K2Na2Nd4Nb2O13 (C2/c): theory against experiment

Volume. Experiment gives 15.31 Å³/atom (294 K, diffraction). Calculations give 15.41 Å³/atom with DFT (r2SCAN).